Computed values

PBEsol gives paraelectric SbSI [Pnma] a bulk modulus B_0 of 18 GPa. PBE predicts that Ba3NiTa2O9 [P-3m1, #164] has an E_f of -2.71 eV per atom. revPBE predicts that cubic Laves phase LaAl2 [Fd-3m, #227] has an isotropic shear modulus of 45.1 GPa, a polycrystalline Young's modulus E of 110 GPa, a Poisson coefficient ν in the isotropic approximation of 0.216, an elastic constant C11 of 134 GPa, an elastic constant C12 of 29.5 GPa and an elastic constant C13 of 29.5 GPa. Measurements on it find a C11 of 144 GPa. LDA predicts that NaSi3BO8 [P-1] has an E_f of -2.97 eV per atom. revPBE gives CoSb3 skutterudite an E_f of -0.16 eV per atom. In experiments on it, the formation enthalpy is -15 kcal/mol (298 K). revPBE gives NaCl-type RbBr a transverse optical phonon frequency at the Γ point of 63.1 cm-1. When RbBr (Fm-3m) is measured, the zone-centre TO phonon is 89.7 cm⁻¹. r2SCAN0 predicts that pyrite FeS2 [Pa-3] has a computed bandgap energy of 4.01 eV. r2SCAN+U+rVV10 predicts that CsMnBr3 [P63/mmc, #194] has a cell length a of 7.566 Å and a unit cell dimension c of 6.440 Å. In experiments on it, a = 7.609 Å (CsNiCl3 type). HSE06 gives Ni2MnIn [Fm-3m, #225] a volume per atom of 14.3 Å3/atom. Experiment gives it a volume of 13.96 Å³/atom (diffraction). revPBE gives γ-InSe [R3m] (remark: it relaxed far from the starting structure) an E_f of -0.53 eV per atom. In experiments on InSe (R3m), the formation enthalpy is -118 kJ/mol (rhombohedral, 298 K). rev-vdW-DF2 gives EuCdGeSe4 [Ama2] a volume per atom of 26.9 Å3/atom. AFQMC, under hydrostatic pressure gives wurtzite CdSe [P63mc] (on the r2SCAN+rVV10 structure) (remark: in a supercell of 12 atoms, carried to the infinite crystal by the RPA) a bulk modulus B_0 of 59 GPa. In experiments on CdSe (P63mc), the bulk modulus is 53.2 GPa (ultrasonics). rVV10 predicts that olivine-type LiNiPO4 has a spin magnetic moment of Ni of 1.56 Bohr magnetons. When it is measured, the ordered moment is 2.2 μB (for Ni, give or take 0.2, at 5 K, by neutron diffraction, on a single crystal). r2SCANh gives rock-salt AgBr a volume per atom of 24.3 Å3/atom. Measurements on it find a volume of 24.04 Å³/atom (diffraction). optB86b-vdW gives high-temperature GeS2 a cell length a of 6.736 Å, a lattice parameter b of 16.180 Å, a unit cell dimension c of 11.307 Å and an interaxial angle β of 90.86 °. In experiments on it, a = 6.695, b = 16.037, c = 11.423 Å (monoclinic layered, single crystal, 300 K, single-crystal X-ray diffraction, on the paper's own axes). revPBE+D3 gives K2ReH9 [P-62m, #189] a volume per atom of 11.6 Å3/atom. Experimentally, it has a volume of 12.23 Å³/atom (diffraction). rVV10 gives α-Sm [R-3m, #166] a cell length a of 3.659 Å and a unit cell dimension c of 26.423 Å. In experiments on it, a = 3.621, c = 26.25 Å. HSE06+D3 predicts that Heusler Rh2CuSn [Fm-3m, #225] has an E_f of -0.62 eV per atom. r2SCAN gives LuCd4O(BO3)3 [Cm] a volume per atom of 11.7 Å3/atom. Experiment gives it a volume of 11.77 Å³/atom (293 K, diffraction). HSE06+D3 gives eta-TiNi3 a bulk modulus B_0 of 240 GPa. optB86b-vdW predicts that CuAl2-type Zr2Ni has an elastic constant C33 of 169 GPa, an elastic constant C44 of 26.2 GPa and an elastic constant C66 of 8.7 GPa. Experimentally, it has a C33 of 144.8 GPa (single crystal, 293 K), a C44 of 23.99 GPa (single crystal, 293 K) and a C66 of 9.66 GPa (single crystal, 293 K). BLYP gives K3Mo10O30 [C2/m, #12] a longitudinal elastic wave velocity of 4.21 km s⁻¹, a shear sound velocity of 2.43 km s⁻¹ and a Debye temperature (Θ_D) of 267 K. As measured, K0.30MoO3 (alloy, C2/m) has a Debye temperature of 320 K (calorimetric, low-temperature specific heat). BLYP predicts that half-Heusler MnNiSb [F-43m] has a net magnetic moment μ of 1.33 μB per atom. Experiment gives it a saturation moment per atom of 1.3 μB (C1b). rev-vdW-DF2 predicts that VOCl [Pmmn, #59] has a spin magnetic moment of V of 1.45 Bohr magnetons. As measured, it has an ordered moment of 1.3 μB (for V, roughly, at 2 K, by neutron diffraction, on a powder).